compound  space group  case  lab value  functional  remark  result
Pb$_3$Ti$_2$SnO$_9$  Pm, monoclinic  +2.25% biaxial strain in the (001) plane, other dimensions held  -  LDA+U  -  calculated smallest direct gap 2.301 eV
WS3  P4/ncc  -  -  DFT (r2SCAN)  -  hole mass (harmonic mean over directions) 1.007 m_e
rocksalt PbTe  Fm$\bar{3}$m, cubic  +2.4% biaxial strain in the (111) plane  unstrained PbTe (Fm-3m): band gap 0.32 eV (298 K)  hybrid DFT (HSE06)  -  calculated band gap 0.69 eV
CaSi$_2$  Fm$\bar{3}$m, cubic  -  CaSi2 (C12, R-3m): formation enthalpy -151 kJ/mol (298 K)  DFT (r2SCAN)  -  formation energy 0.55 eV per atom
ordered Sn$_{0.25}$Si$_{0.75}$O$_2$  Immm, orthorhombic  -  -  LAK  -  mean electron effective mass 0.36 electron masses
Na3BN2  P21/c  +1.6% biaxial strain in the (100) plane, other dimensions held  -  HSE06@PBE  -  calculated band gap 2.74 eV
ordered PtGe$_{0.25}$Si$_{0.75}$  Pm, monoclinic  -  -  DFT-PBE  -  mean distance from the Pt site to its 10 nearest neighbours 2.718 Å
SnC  P6$_3$mc, hexagonal  at 16 GPa  -  DFT (r2SCAN)  -  volume 14.6 Å³ per atom
Ag3Bi2PSe6  P-3m1  -  -  DFT (r2SCAN)  doubtful  density of states within about 0.4 eV of the Fermi level 0.083 states/eV per atom
BaGe  Cmcm, orthorhombic  -  -  DFT-PBEsol  doubtful: it includes the strain energy of another functional's geometry  formation energy -0.62 eV per atom
wurtzite InN  P63mc  +3% biaxial strain in the (10-10) plane  InN (F-43m): highest zone-centre phonon 457 cm⁻¹ (film, Raman scattering)  SevenNet-l3i5+D3(BJ) (machine-learned potential)  without LO-TO splitting  highest zone-center phonon frequency 542 cm⁻¹
TiCo$_2$Al$_2$  I4/mmm, tetragonal  -  -  DFT-PBE  -  density of states within about 0.2 eV of the Fermi level 0.880 states/eV per atom; spin polarisation near the Fermi level -21.42 %; shear modulus (Hill average) 67.58 GPa; Young's modulus (Hill average) 174.8 GPa; elastic constant C11 218.7 GPa; elastic constant C12 74.05 GPa
ordered Si$_{0.5}$Ge$_{0.25}$Sn$_{0.25}$  P$\bar{4}$m2, tetragonal  -3% uniaxial strain along [001]  -  DFT-PBEsol  -  volume 23.8 Å³ per atom
Na$_6$CTe  P$\bar{6}$m2, hexagonal  -  -  DFT-PBEsol  -  calculated band gap 0.00 eV
ScTlSe$_2$  R$\bar{3}$m, rhombohedral  -3.6% uniaxial strain along [0001], other dimensions held  -  PET-OMat-S (machine-learned potential)  -  lowest optical phonon at the zone centre (negative if imaginary) 52.82 cm⁻¹
La$_2$MnAlO$_6$  R$\bar{3}$, rhombohedral  -  -  DFT-PBEsol  -  density of states within about 0.2 eV of the Fermi level 0.299 states/eV per atom; spin polarisation near the Fermi level 100 %; largest spin moment on one atom 3.812 μB
HgZnSeTe  R3m  -3% biaxial strain in the (10-10) plane, other dimensions held  -  PET-MAD-S 1.6 (machine-learned potential)  -  energy relative to the unstrained cell 19.00 meV/atom; mean in-plane stress, positive in tension -3.728 GPa
GePbCSn  P3m1, trigonal  -  -  PET-OMAD-S (machine-learned potential)  -  formation energy 0.75 eV per atom
Tl3Mg  P63/mmc  -  -  PET-OMAD-S (machine-learned potential)  -  formation energy 0.00 eV per atom
MgFeO$_2$  Pmmm, orthorhombic  -  -  DFT-PBE  -  largest spin moment on one atom 3.405 μB
MnFeCo  P3m1, trigonal  -  -  DFT-PBEsol  -  density of states within about 0.2 eV of the Fermi level 1.366 states/eV per atom; mean Fermi velocity 2.912 10⁵ m/s; spin polarisation near the Fermi level -1.93 %; largest spin moment on one atom 0.649 μB
AlNbO$_4$  Cmmm, orthorhombic  +0.8% biaxial strain in the (010) plane  -  DFT-PBE  -  volume 10.7 Å³ per atom
CuZn$_2$InSe$_4$  I$\bar{4}$2m, tetragonal  -  -  DFT-PBE  -  formation energy -0.56 eV per atom
Bi$_2$RuAlO$_6$  Fm$\bar{3}$m, cubic  at 8 GPa  -  DFT (r2SCAN)  doubtful  net magnetic moment 0.11 μB per atom
Pt2Cu3  R-3m  +2% biaxial strain in the (11-20) plane  -  DFT-PBE  -  lattice constant c 32.94 Å; density 13.78 g/cm³; mean distance to the nearest neighbour 2.613 Å; shortest distance from Cu to its first shell of neighbours 2.577 Å; longest distance from Cu to its first shell of neighbours 2.736 Å
Ru$_9$Rh  P$\bar{6}$m2, hexagonal  -  -  GFN1-xTB (tight binding)  -  volume 14.1 Å³ per atom
shandite-type Co$_3$Sn$_2$S$_2$  -  spins alternating (0001) planes  Co3Sn2S2 (R-3m): saturation moment per atom 0.1314 μB (single crystal, magnetisation)  DFT-PBE  -  net magnetic moment 0.00 μB per atom
Cd4Pb2S3Se3  P3m1  -  -  DFT (LDA)  -  hole mass (harmonic mean over directions) 1.051 m_e
CdZnGeO$_4$  Imma, orthorhombic  on the lattice of CdZnSnO4  -  DFT-PBE  -  mean electron effective mass 0.15 electron masses
Ba$_2$OI$_2$  Ibam, orthorhombic  -  -  DFT (LDA)  -  elastic Debye temperature 146.0 K
Li$_2$Ce  Fd$\bar{3}$m, cubic  -  -  DFT-PBEsol  -  formation energy 0.31 eV per atom
Al2SeS  R3m  -  -  SevenNet-l3i5+D3(BJ) (machine-learned potential)  -  formation energy -0.78 eV per atom